Formula & Space group & Functional & Cell volume per atom [Å³ per atom] & observed \\
\hline
Ca$_7$Cu$_{16}$ZnS$_{16}$ & C2 & r²SCANh & 17 & - \\
CsCuO & I4/mmm & HSE06 & 25 & CsCuO (Ama2): volume 25.60 Å³/atom (diffraction) \\
AlCr$_4$S$_8$ & F$\bar{4}$3m & r²SCAN & 19 & - \\
Tl2Ti3Sn(PO4)6 & R3 & HSE06 & 13 & - \\